Simulation summary

Crystal & Space group & Method & Result & experiment \\
\hline
CuSiO$_{3}$·H$_{2}$O dioptase & - & BLYP & K$_{0}$ 84 GPa & - \\
rock-salt MgS & Fm-3m & PBE+D3 & computed bandgap 2.85 eV & - \\
SmNbO$_{4}$ (samarium niobium oxide) & C2/c, #15 & hybrid DFT (HSE06) & electronic contribution to the dielectric constant 4.20 & - \\
B1 RbCl & - & rVV10 & compressional wave velocity v$_{p}$ 3.29 km s⁻¹; transverse sound velocity 1.76 km s⁻¹; Debye temperature 166 K & longitudinal speed of sound = 3.068 km/s (rock salt, 300 K, Hill average of single-crystal elastic constants, resonance), transverse speed of sound = 1.658 km/s (isotropic speed), Debye temperature = 161 K (NaCl structure, 298 K, from Debye-Waller factors, X-ray/neutron diffraction or Mossbauer) \\
paraelectric SbSI & - & PBE+D3 & cell length a 8.447 Å; length of lattice vector b 4.061 Å; c 10.106 Å & a = 8.533, b = 4.104, c = 10.142 Å (powder, 300 K, synchrotron XRD, on the paper's own axes) \\
FeAl & Pm-3m & DFT-PBEsol & formation enthalpy -0.33 eV/atom & formation enthalpy = -50 kJ/mol (B2) \\
CoPt3 & Pm-3m & optB86b-vdW & magnetic moment per atom 0.72 Bohr magnetons per atom & saturation moment per atom = 0.7 μB \\
D019 YAl$_{3}$ & - & DFT (LDA) & V/N 18.7 Å³ per atom & - \\